Calculated properties

formula	symmetry	case	method	remark	result	observed
K2AuScI6	P4/mmm, no. 123	-	r2SCAN+rVV10, averaged at 300 K	-	avg. m_h* 0.68 mₑ	-
Sn2TeBr2	P-3m1, no. 164	-	r2SCAN+rVV10	-	lowest optical phonon frequency at Γ 27 1/cm; highest zone-centre vibrational frequency including the LO shift 153 1/cm; mean infrared-active phonon frequency 27 1/cm	-
NaNbSe2	P63/mmc	-	r2SCAN, of the electrons alone, at long wavelengths	-	refraction index 3.427; birefringence 1.367	-
Li2BeF4	I-42m, no. 121	-	rev-vdW-DF2	-	average volume per atom 11.0 Å³/atom	Li2BeF4 (R-3): volume = 10.82 Å³/atom (diffraction)
KIO3	R3c, no. 161	-	r2SCAN meta-GGA	-	ion-clamped dielectric constant 3.29; lowest optical phonon frequency at Γ 32 1/cm; highest zone-centre vibrational frequency including the LO shift 811 1/cm; mean infrared-active phonon frequency 59 1/cm	-
LiCoS2	P-3m1	temperature: 300, bands: hse06, carriers: holes, doping: 19	perturbation theory (r2SCAN)	-	ε_inf specified in the AMSET settings 11.6	-
Li3AlF6	R3, no. 146	-	r2SCAN, at 0 K, by one route	-	spontaneous electric polarisation (P_s) 34.3 μC cm⁻²	-
LiCaSb	P4/nmm, no. 129	-	r2SCAN+rVV10	-	volumetric mass density 3.78 g/cm^3; E_coh per atom 3.30 eV per atom	-
SrSn2P2	R-3m, no. 166	-	HSE06+D3	-	formation enthalpy -0.63 eV per atom	-
ThCu2Sn2	P4/nmm	-	r2SCAN meta-GGA	-	formation enthalpy -0.37 eV per atom	-
YCuSn	P63mc, no. 186	-	PBEsol with the coupling to phonons	-	Sommerfeld constant γ 1.06 mJ/(mol K²)	-
W2CrB4	Immm, no. 71	-	r2SCAN meta-GGA	-	current spin polarization P (majority minus minority) 0.0 %; smallest unscreened plasma frequency for any polarisation direction 2.81 eV; highest Drude plasma frequency along any direction 4.31 eV; average product of resistivity and electron mean free path (ρ × λ) 14.9 10⁻¹⁶ Ω m²; best-axis ρλ product 10.5 10⁻¹⁶ Ω m²; product of bulk resistivity and mean free path along the least favourable axis 21.2 10⁻¹⁶ Ω m²	-
ThTc2Al3	P6/mmm, no. 191	-	DFT (PBE)	-	average volume per atom 18.1 Å³/atom	-
Rb2AgScCl6	Fm-3m, no. 225	-	r2SCAN+rVV10 with independent particles and HSE06's gap, where absorption reaches 1 per μm	-	absorption onset (α = 1 μm⁻¹) 4.82 eV	-
La2ThIn	P4/mmm, no. 123	-	r2SCAN meta-GGA	-	lowest principal value of ρ_e-ph at 300 K from the r2SCAN functional 123.70 uOhm cm; r2SCAN electrical resistivity anisotropy ratio (max/min) 1.09; phonon contribution to the resistivity at 77 K (Ziman formula, r2SCAN meta-GGA) 29.78 uOhm cm; temperature coefficient of resistivity (TCR) due to electron-phonon scattering at 300 K, calculated with r2SCAN 0.34 % per K; Drude relaxation time at 300 K (r2SCAN) 2.6 fs; unscreened plasma frequency ω_p from the r²SCAN functional 3.82 eV	-
AuCl	Cmme, no. 67	-	optB86b-vdW	-	average volume per atom 24.9 Å³/atom	-
CaC2-type BaO2	-	-	r2SCAN meta-GGA	-	DOS effective mass of electrons m_de 0.66 mₑ; electron effective mass in the lightest direction 0.44 mₑ; largest principal value of the conduction-band effective mass tensor 1.57 mₑ; energy of the next band above the CBM at the same k-point, relative to the CBM 2.29 eV; hole density-of-states effective mass 6.21 mₑ; smallest principal effective mass of holes 1.48 mₑ	-
K2GaAs2	Pnma, no. 62	-	r2SCAN+rVV10	-	volumetric mass density 3.36 g/cm^3; energy above the lowest-energy combination of other phases -12 meV/atom; E_coh per atom 2.82 eV per atom	-
PbSn2GeS4	R3m	-	HSE06 hybrid DFT	-	calculated minimum direct band gap 0.55 eV	-
Hg3PbBi	I4mm, no. 107	-	r2SCAN+rVV10	-	net spin moment 0.00 Bohr magnetons per atom	-
shandite-type Rh3Sn2S2	-	-	r2SCAN+rVV10	the magnetic order is undecided	net spin moment 0.07 Bohr magnetons per atom	-
KICl2	P4/mmm, no. 123	-	r2SCAN, of the electrons alone, at long wavelengths	-	birefringence 0.765; refraction index 1.824	-
TiSi	Cmcm, no. 63	-	r2SCAN meta-GGA	-	net spin moment 0.00 Bohr magnetons per atom	-
SnO	P213, no. 198	-	r2SCAN with independent particles and optB86b-vdW's gap	-	independent-particle electronic dielectric constant 7.76; polarization anisotropy of the absorption onset 0.00 eV	-
CdGa2S4	P-3m1, no. 164	-	r2SCAN+rVV10	-	formation enthalpy -0.77 eV per atom	-
U2Zr3SnSb3	P63/mcm, no. 193	-	r2SCAN meta-GGA	-	net spin moment 0.00 Bohr magnetons per atom	-
Cs2PtTe2	Immm	-	r2SCAN meta-GGA	-	ion-clamped dielectric constant 6.21	-
LaB2C2	I4/mcm, no. 140	-	r2SCAN meta-GGA	-	formation enthalpy -0.52 eV per atom	-
TmCuNiMnO6	R3, no. 146	-	r2SCAN meta-GGA	4f moments left out	largest atomic magnetic moment 2.47 Bohr magnetons; saturation magnetization 0.34 T; lowest energy among non-FM spin configurations, referenced to FM 13 meV per magnetic atom	-
Y3S2	P-3m1, no. 164	-	r2SCAN meta-GGA	-	average volume per atom 24.1 Å³/atom	-
As2Te3O11	P-1, no. 2	-	G0W0 with spin-orbit coupling	-	calculated band gap E_g 5.42 eV	-
OsRhAs2	P21/m, no. 11	-	r2SCAN meta-GGA	-	r2SCAN logarithmically averaged phonon energy ħω_log 7.5 meV; λ_L (clean limit, r2SCAN) 78 nm; clean-limit coherence length (r2SCAN) 161 nm; superconducting gap variation over the Fermi surface (r2SCAN) 107 %; λ⟨ω²⟩ (r2SCAN) 102 meV²	-